| crystal | symmetry | case | measured | functional | remark | result |
|---|---|---|---|---|---|---|
| hexagonal WMo₃S₈ | No. 187 | biaxially strained by -2.4% in the (0001) plane, cell otherwise fixed | - | rVV10 | - | lowest optical-branch frequency at the BZ center (negative for an imaginary mode) 20.80 cm-1 |
| tetragonal perovskite SrRuO₃ | No. 140 | uniaxial strain ∥ [100]: +3.6% | unstrained SrRuO3 (orthorhombic perovskite, Pnma): saturation moment per atom 0.32 μB (single crystal, magnetization) | WC | - | net magnetization 0.29 μ_B/atom |
| rutile SnO2 | P42/mnm | - | highest zone-centre phonon 781 cm⁻¹ (Raman) | PET-OMat-S (machine-learned potential) | without LO-TO splitting | ω_max(Γ) 704 cm-1 |
| TaNb5P6 | Imm2 | +2.4% biaxial strain in the (010) plane, other dimensions held | - | PBE | - | density of electronic states g(E) within roughly 0.4 eV on either side of the Fermi level 0.284 states/eV per atom; energy relative to the unstrained structure 22.49 meV atom⁻¹; average in-plane stress (tensile positive) 9.173 GPa |
| tetragonal GeWO₅ | No. 107 | at 20 GPa | - | MACE-MPA-0 (machine-learned potential) | - | mean atomic volume 14.4 Å³/atom |
| cubic Cs₂TeBrF₆ | No. 225 | - | - | MS2 | - | density of electronic states g(E) within roughly 0.2 eV on either side of the Fermi level 0.405 states/eV per atom |
| tetragonal Mg₃Sn₂O₅ | No. 139 | - | - | SevenNet-l3i5 (machine-learned potential) | doubtful: it relaxed to a cell whose proportions differ from the given one's by over 8% | lowest optical-branch frequency at the BZ center (negative for an imaginary mode) -156.4 cm-1 |
| orthorhombic Ga₄AlP₄As | No. 44 | - | - | PBEsol | - | computed minimum direct band gap 1.363 eV |
| monoclinic CaZn₂CdO₄ | No. 6 | - | - | SevenNet-0 (machine-learned potential) | - | E_f -1.70 eV/atom |
| monoclinic Ga₇AlN₈ | No. 8 | uniaxial strain ∥ [010]: -1.5% | - | GLLB-SC | - | conduction-band effective mass 0.20 m_e |
| Al3PAsSb | Cm | - | - | PBEsol | - | a 13.52 Å; b-axis length 4.079 Å; unit cell dimension c 5.760 Å; ρ 3.566 g/cc; mean nearest-neighbour (NN) spacing 2.437 Å; β (conventional cell) 115.2 deg |
| Sn4S5Te2Se | - | sheet | - | PBE | - | a 3.815 Å; b-axis length 13.25 Å; mean nearest-neighbour (NN) spacing 2.672 Å; thickness between the outermost atoms 3.588 Å |
| cubic Cr₄Ga₁₃Si₄ | No. 216 | - | - | PBE | - | mean atomic volume 15.9 Å³/atom |
| monoclinic Si₇C₆Ge | No. 8 | - | - | PBEsol | - | mean atomic volume 11.9 Å³/atom |
| tetragonal Ba₄CaO₅ | No. 139 | - | - | PET-OMat-S+D3(BJ) (machine-learned potential) | - | mean atomic volume 20.3 Å³/atom |
| monoclinic MgCdZn₂Te₄ | No. 8 | - | - | HSE06@PBE | - | computed minimum direct band gap 1.998 eV |